Crystal, Symmetry, System, Theory, Remark, Volume [Å³/atom], experiment
CoIr₂NiSi₄, No. 6, at a pressure of 4 GPa, MACE-MPA-0 (machine-learned potential), -, 13.0, -
CdZnTe2, Pmn21, +2% biaxial strain in the (001) plane, DFT-PBE, -, 33.7, -
FeNbS₂Te₂, No. 187, -, DFT (LDA), doubtful, 19.3, -
NiTi, No. 139, -, DFT-PBEsol, -, 13.0, NiTi (P21/m): volume = 13.70 Å³/atom (diffraction)
CsRbVF5, Cmcm, -, PBE+U, -, 20.4, -
Al₂Cu, No. 123, -, MACE-MPA-0 (machine-learned potential), -, 16.6, Al2Cu (I4/mcm): volume = 14.96 Å³/atom (diffraction)
ordered GaSe₀.₅S₀.₅, No. 187, at a pressure of 1 GPa, SevenNet-0+D3(BJ) (machine-learned potential), -, 22.4, -
ordered Ga₀.₈Al₀.₂P₀.₂As₀.₈, No. 160, -, GFN1-xTB (tight binding), -, 23.2, -